Simulation summary

In3AlAs4 (#6) by r2SCAN meta-GGA -> unit cell dimension a 6.954 Å, unit cell dimension b 4.230 Å, c lattice constant 7.327 Å, calculated density 5.171 g/cm3, nearest-neighbor distance averaged over all atoms 2.549 Å, lattice angle β of the conventional cell 90.04 degrees
TaCrMoC3 (#156), (0001) in-plane biaxial strain of -1% by r2SCAN meta-GGA -> DOS within ~0.2 eV of E_F 0.440 states/eV per atom, spin polarization near E_F 13.67 %, largest local spin magnetic moment μ_spin 2.016 μB
BePbSTe (#160), uniaxially strained by -1.2% along [11-20] by rev-vdW-DF2 (remark: doubtful) -> DOS within ~0.2 eV of E_F 0.264 states/eV per atom
Y2HfZrO7 (#8), constrained to the Y2HfTiO7 lattice by r2SCAN meta-GGA -> calculated energy gap 4.17 eV
MnCu7As4 (Amm2) by DFT (PBE) -> DOS within ~0.4 eV of E_F 0.391 states/eV per atom, spin polarization near E_F -4.35 %, largest local spin magnetic moment μ_spin 3.101 μB
TaNbS5 (#107) by DFT (PBE) (remark: doubtful: it includes the strain energy of another functional's geometry) -> E_f -0.53 eV per atom
Cd7HgSe8 (#8) by DFT (PBEsol) -> calculated direct band gap 0.312 eV
wurtzite GaP (P63mc), +1% biaxial strain in the (10-10) plane by DFT-LDA (remark: without LO-TO splitting) -> maximum zone-center phonon frequency (no LO-TO splitting) 369 1/cm [expt.: unstrained GaP (F-43m): highest zone-centre phonon = 366 cm⁻¹ (300 K, infrared reflectivity)]
In3Na5O4 (#12) by SevenNet-0 (machine-learned potential) -> G_Hill 11.13 GPa, modulus of elasticity (Hill average) 30.64 GPa, Voigt-Reuss-Hill Poisson ratio ν_VRH 0.376, polycrystalline longitudinal sound velocity 3.793 km/s, transverse sound velocity v_t of the polycrystalline aggregate 1.691 km/s, elastic Debye temperature θ_D 214.4 K
MgZn5S6 (#156) by DFT (PBEsol) -> calculated energy gap 2.16 eV
InAlO3 (#155) by DFT (PBE) (remark: doubtful) -> reciprocal of the direction-averaged inverse hole effective mass 1.814 m_e
CdF2, sheet, uniaxial ε = +3.2% along the shortest lattice translation by DFT (PBE) -> conduction band minimum below the vacuum level 4.91 eV
RuVO4 (#14) by DFT (PBEsol) -> E_f -1.65 eV per atom
ScAlO3 (#161), (0001) plane strained biaxially by +3%, remaining dimensions unchanged by SevenNet-0 (machine-learned potential) -> E_strain 27.40 meV per atom, avg. in-plane stress (+ = tension) 13.75 GPa
3C-SiC (F-43m), -3% uniaxial strain along [110] by r2SCAN meta-GGA -> calculated energy gap 1.42 eV [expt.: unstrained SiC (F-43m): band gap = 2.3 eV]
wilkmanite (Ni3Se4), (010) plane strained biaxially by +4.5%, remaining dimensions unchanged by DFT (PBE) -> nearest-neighbor distance averaged over all atoms 2.482 Å, shortest Ni–neighbor distance in the first coordination shell 2.434 Å, longest Ni bond length in the first coordination shell 2.787 Å
Ge3Si3N8 (C2), +2.4% uniaxial strain along [001] by GLLB-SC -> electron effective mass m* 0.35 m_e
In (#225) by DFT (PBE) -> DOS within ~0.2 eV of E_F 0.485 states/eV per atom, mean magnitude of the group velocity on the Fermi surface 13.66 10⁵ m/s, G_Hill 3.04 GPa, modulus of elasticity (Hill average) 8.88 GPa, elastic modulus C11 35.64 GPa, elastic modulus C12 34.77 GPa [expt.: In (I4/mmm): Young's modulus = 11 GPa (293 K); In (face-centred tetragonal, I4/mmm): shear modulus = 3.73 GPa]
hexagonal FeTe by DFT (PBEsol) -> DOS within ~0.2 eV of E_F 0.835 states/eV per atom, mean magnitude of the group velocity on the Fermi surface 3.491 10⁵ m/s, spin polarization near E_F -9.18 %, largest local spin magnetic moment μ_spin 1.506 μB [expt.: FeTe (P4/nmm): ordered moment = 2 μB (for Fe, approximate value, slight excess Fe, neutron diffraction)]
Zn4Bi2S (P4/mmm) by PBE+D3 -> lowest q = 0 optical phonon frequency ν_opt (minus sign if imaginary) -220.2 1/cm
CdSnO3 (R32), +1.5% biaxial strain in the (11-20) plane by DFT (PBE) -> strain along the (11-20) plane normal -1.516 %
CsI (#225), (111) in-plane biaxial strain of +3% by DFT (PBE) -> average volume per atom 62.2 Å³/atom [expt.: unstrained CsI (Pm-3m): volume = 47.62 Å³/atom (diffraction)]
TiSn2S3Se3 (#156) by PET-OMat-S+D3(BJ) (machine-learned potential) -> average volume per atom 22.7 Å³/atom
Ga3AlP3Sb (#156) by WC -> average volume per atom 22.2 Å³/atom
orthorhombic ZnSiN2 (Pna21), +2.25% shear strain between [010] and [001] by DFT (PBE) -> electron effective mass m* 0.33 m_e
TiRu2Al (#123) by DFT (PBEsol) -> average volume per atom 13.7 Å³/atom
GeBi2Sb2Te7 (#164), (0001) in-plane biaxial strain of +3% by DFT-LDA -> average volume per atom 32.0 Å³/atom
HfZrSn2S8 (#6), (001) plane strained biaxially by +2%, remaining dimensions unchanged by PET-OMAD-S+D3(BJ) (machine-learned potential) -> E_strain 6.598 meV per atom, avg. in-plane stress (+ = tension) 2.414 GPa
HfTi3O8 (#21) by LAK -> calculated direct band gap 2.829 eV
MgAl (#187) by DFT (PBE) (remark: doubtful: the k-mesh, or the interpolation on it, may be too coarse) -> DOS within ~0.2 eV of E_F 0.465 states/eV per atom, mean magnitude of the group velocity on the Fermi surface 11.23 10⁵ m/s
Fe2CoNi (#10) by DFT (PBEsol) -> mean magnitude of the group velocity on the Fermi surface 2.602 10⁵ m/s, largest local spin magnetic moment μ_spin 2.376 μB
L12 Ni3Si, (111) in-plane biaxial strain of +2.4% by DFT (PBE) (remark: doubtful) -> DOS within ~0.2 eV of E_F 0.477 states/eV per atom